Calculated properties

Task: estimate the DFT-HSE06 result for a Sb dopant on a Pt site in SnPtS4 [P-3m1] (1 in 4).
Answer: calculated widest gap near the Fermi level 0.987 eV, calculated gap between filled and empty levels 0.000 eV and largest spin moment on one atom 0.110 μB

Q: What does DFT-PBE give for a 2D form of ScSbSeTe2?
A: The electron affinity is 4.6 eV.

Q: What does DFT-PBEsol give for a Ge dopant on a Co site in 2H-silver cobalt oxide [P6_3/mmc] (1 in 8) (remark: doubtful)?
A: The net spin moment of the cell is 0.301 μB and the largest spin moment on one atom is 0.046 μB.

Q: What does DFT-PBEsol give for CrFeTe2 [P-3m1]?
A: The lowest optical phonon at the zone centre (negative if imaginary) is 151.3 cm⁻¹.

Q: What does DFT-r2SCAN give for a KNaGe7(11-20) slab [P3m1] (6.3 Å film) (remark: doubtful)?
A: The density of states within about 0.2 eV of the Fermi level is 0.124 states/eV per atom.

Q: What does DFT-PBE give for a LaIrSi3(1 0 0) slab [I4mm] (8.6 Å film)?
A: The density of states within about 0.2 eV of the Fermi level is 0.458 states/eV per atom.

Q: What does DFT (LDA) give for a Si dopant on a N site (site 1 of 3) in Al2NP [P3m1] (1 in 9)?
A: The substitution energy is 3.8 eV.

Task: estimate the DFT-PBE result for the (11-20) surface of MgGeN2 [P3m1] (16.0 Å film).
Answer: ionization energy 4.6 eV

Task: estimate the WC result for the (11-20) surface of SrAlSi [P-6m2] (6.4 Å film).
Answer: calculated band gap 0.0 eV
Experimentally, bulk SrAlSi (phase not stated) has a band gap of 0 eV (a metal, no gap).

Task: estimate the optB88-vdW result for a neutral Li interstitial in WMoSe4 [P-6m2] (24-atom cell).
Answer: calculated widest gap near the Fermi level 0.798 eV and calculated gap between filled and empty levels 0.000 eV
Experimentally, Mo0.5W0.5Se2 (monolayer, P63/mmc) has an optical gap of 1.57 eV (monolayer, 300 K, photoluminescence).

Q: What does r²SCAN+rVV10 give for a 2D form of Ge2SSe [P2_1/m] (1 layer)?
A: The electron affinity is 3.3 eV.

Q: What does revPBE give for a neutral vacancy on the N sublattice (5-fold site) in Ti2SnN3Br [P4/mmm] (28-atom cell, from the pure elements) (remark: doubtful: it includes the strain energy of another functional's geometry)?
A: The formation energy is 1.4 eV.

Q: What does SCAN give for a Nb dopant on a Zr site in t-zirconia (1 in 8)?
A: The net spin moment of the cell is 1 μB and the largest spin moment on one atom is 0.849 μB.

Task: estimate the DFT-PBEsol result for a Si3C2Ge(1 0 0) slab [Imm2] (4.8 Å film).
Answer: mean distance to the nearest neighbour 1.946 Å, distance between the film's outermost nuclei 4.488 Å and shortest distance between two atoms 1.808 Å

Task: estimate the DFT-PBEsol result for the (010) surface of PtNiGeSi [P21/m] (5.3 Å film) (remark: doubtful: the cell's symmetry or starting geometry may have kept it from a lower structure).
Answer: work function 4.8 eV

Task: estimate the DFT-PBEsol result for an anti-CdI2-type dititanium oxide(11-20) slab (7.4 Å film).
Answer: work function 3.2 eV